{"formula": "PdNiBi", "sg": "P-62m", "xc": "GGA-PBEsol", "theoretical E_gap [eV]": 0.00}
{"formula": "W3NbC2N2", "sg": "Pmm2", "xc": "r2SCAN-L", "theoretical E_gap [eV]": 0.00}
{"formula": "MgCdZn2Se4", "sg": "I-42m", "xc": "r2SCAN+rVV10", "theoretical E_gap [eV]": 1.86}
{"formula": "MgCd5Te6", "sg": "Pm", "xc": "HSE", "theoretical E_gap [eV]": 1.77}
{"formula": "Mg2Nb2IBr7", "sg": "Cm", "xc": "PBEsol+DMFT", "theoretical E_gap [eV]": 0.80}
{"formula": "W3Zn", "sg": "Pm-3n", "case": "constrained to the Nb3Zn lattice", "xc": "WC", "theoretical E_gap [eV]": 0.00}
{"formula": "In3AlAs4", "sg": "R3m", "xc": "HSE", "theoretical E_gap [eV]": 0.79}
{"formula": "AgCoS2", "sg": "C2/m", "xc": "GW (G0W0@HSE06)", "theoretical E_gap [eV]": 1.68}
{"formula": "InAl2N3", "sg": "I-4m2", "case": "+0.5% biaxial strain parallel to (001)", "xc": "vdW-DF-cx", "theoretical E_gap [eV]": 1.88}
{"formula": "Nb2TaVC4", "sg": "R-3m", "xc": "r²SCAN", "theoretical E_gap [eV]": 0.00}
{"formula": "rhombohedral Ba2BiTaO6", "case": "external pressure of 20 GPa", "xc": "DSH", "theoretical E_gap [eV]": 3.80, "measured": "Ba2BiTaO6 (R-3): band gap 3.2 eV (film, 40 nm, optical absorption)"}
{"formula": "Sc2TiInO", "sg": "P4/mmm", "case": "constrained to the Sc2TiAlO lattice", "xc": "TM", "theoretical E_gap [eV]": 0.00}
{"formula": "La2GaTe", "sg": "R-3m", "xc": "HSE", "theoretical E_gap [eV]": 0.00}
{"formula": "CdGeP2 chalcopyrite", "case": "+0.5% biaxial strain parallel to (001)", "xc": "SCAN+rVV10", "theoretical E_gap [eV]": 1.14, "measured": "unstrained CdGeP2 (I-42d): band gap 1.72 eV"}
{"formula": "Ti2Zn2Sn", "sg": "Cmmm", "xc": "HSE03", "theoretical E_gap [eV]": 0.00}
{"formula": "NaO3", "sg": "Imm2", "xc": "HSE", "theoretical E_gap [eV]": 0.00}